Compound, Symmetry, System, Method, Result, experiment
SnGeSb4Te8, R-3m, at 3 GPa, rev-vdW-DF2, lattice parameter a 4.247 angstrom; cell length c 80.23 angstrom; calculated density 6.753 g/cm^3; avg. NN distance rNN 3.005 angstrom; smallest first-neighbour distance of germanium 2.952 angstrom; longest Ge–X distance (X = first-shell neighbor) 2.952 angstrom, -
alpha-PbO2-type titania, -, -2% [010] uniaxial strain, PBE, lattice parameter a 4.619 angstrom; b lattice parameter 5.464 angstrom; cell length c 4.949 angstrom; calculated density 4.247 g/cm^3; avg. NN distance rNN 1.882 angstrom; smallest first-neighbour distance of titanium 1.882 angstrom, "TiO2 (Pbcn): a = 4.531, b = 5.501, c = 4.906 Å (powder, on the paper's own axes); unstrained TiO2 (srilankite, Pbcn): density 4.37 g/cm³"